Computed values

Within PBEsol, the CdSe (112̄0) surface in P6₃/mmc, No. 194 (slab thickness = 4.1 Å) is found to have a theoretical electronic band gap of 1.29 eV. Measurements on bulk CdSe (hexagonal, P63mc) find a band gap of 1.74 eV.
the TiTaWMo (010) surface in Cmm2, No. 35 (slab thickness = 9.1 Å) was studied in LDA, where its theoretical electronic band gap equals 0.00 eV.
InAl₂P₃ in P3m1, No. 156 was studied in r2SCAN, where its theoretical electronic band gap equals 1.60 eV.
Within PBE0@PBE, the In₂AlP₂Sb (010) surface in Imm2, No. 44 (slab thickness = 8.5 Å) is found to have a theoretical electronic band gap of 1.86 eV.
Within PBE, the ZrS₂ (001) surface in P2₁/c, No. 14 (slab thickness = 6.2 Å) is found to have a theoretical electronic band gap of 1.23 eV. Measurements on bulk ZrS2 (1T octahedral layered, P-3m1) find a band gap of 1.68 eV.
the PdSi (001) surface in Pmmn, No. 59 (slab thickness = 5.0 Å) was studied in r2SCAN+rVV10, where its theoretical electronic band gap equals 0.00 eV. Measurements on bulk PdSi (B31, Pnma) find a band gap of 0 eV (a metal, no gap).
Within SCAN, the hcp Cd (0001) surface in P6₃/mmc, No. 194 (slab thickness = 15.9 Å) is found to have a theoretical electronic band gap of 0.00 eV. Measurements on bulk Cd (P63/mmc) find a band gap of 0 eV (a metal, no gap).
the ordered Sn₀.₅Ge₀.₅Se₀.₅Te₀.₅ (112̄0) surface in R3m, No. 160 (slab thickness = 6.3 Å) was studied in HSE06@PBE, where its theoretical electronic band gap equals 0.72 eV.
Within PBE, MgCO₃ in Pnma, No. 62 is found to have a theoretical electronic band gap of 4.53 eV.
CsPbBrCl₂ perovskite in P4/mmm, No. 123 was studied in GW (G0W0@PBE), where its theoretical electronic band gap equals 2.90 eV. In the lab, CsPbBrCl2 (alloy, Pnma) shows a band gap of 2.88 eV.
Within HSE06@PBE, zinc-blende ZnSe in F-43m is found to have a theoretical electronic band gap of 2.12 eV. In experiments on it, the band gap is 2.58 eV (298 K).
Within PBEsol, MgSc₂Se₄ spinel is found to have a theoretical electronic band gap of 0.99 eV. Measurements on it find a band gap of 2.3 eV (powder, optical absorption).
Within PW91, the (11-20) surface of CdHgSeTe in R3m (9.1 Å film) is found to have a theoretical electronic band gap of 1.13 eV.
A sheet of Pb₅Ge₃Se₈ was studied in PBE, where its theoretical electronic band gap equals 1.17 eV.
NaBiO₃ in R3̄c, No. 167 was studied in PBEsol, where its theoretical electronic band gap equals 0.49 eV. Measurements on NaBiO3 (R-3) find a band gap of 2.6 eV.
ordered Ga₀.₇₅In₀.₂₅P₀.₇₅As₀.₂₅ in P1, No. 1 was studied in HSE06@PBE, where its theoretical electronic band gap equals 1.76 eV.